zinc-blende GaAs (space group F-43m) / OFR2 / lattice constant a 5.647 Å [expt.: a = 5.653 Å (zincblende, table headed low temperature)]
NaAlGe (space group P4/nmm) / MS2 / lattice constant a 4.137 Å / lattice constant c 7.353 Å [expt.: a = 4.163, c = 7.415 Å (anti-PbFCl type, tetragonal, XRD)]
Pb4Ga4GeS12 (space group P-421c) / r2SCAN / lattice constant a 12.782 Å / lattice constant c 6.210 Å [expt.: a = 12.673, c = 6.128 Å (293 K, diffraction)]
rock salt titanium monocarbide (space group Fm-3m) / PBE+D3 / lattice constant a 4.291 Å [expt.: a = 4.319 Å (NaCl type)]
CsYZnSe3 (space group Cmcm) / SCAN / lattice constant a 4.147 Å / lattice constant b 16.019 Å / lattice constant c 10.948 Å [expt.: a = 4.141, b = 15.815, c = 10.928 Å (153 K, diffraction, on the paper's own axes)]
LiClO4 (space group Pnma) / HSE06+D3 / lattice constant a 8.601 Å / lattice constant b 6.733 Å / lattice constant c 4.787 Å [expt.: a = 8.657, b = 6.913, c = 4.832 Å (diffraction, on the paper's own axes)]
Ce$_3$Ga$_3$Ge$_2$O$_{10}$S$_3$ (space group P-62c) / AM05 / lattice constant a 10.099 Å / lattice constant c 7.343 Å
β-alumina (NaAl$_{11}$O$_{17}$) / revPBE+D3 / lattice constant a 5.619 Å / lattice constant c 22.637 Å [expt.: a = 5.58, c = 22.45 Å (β-alumina)]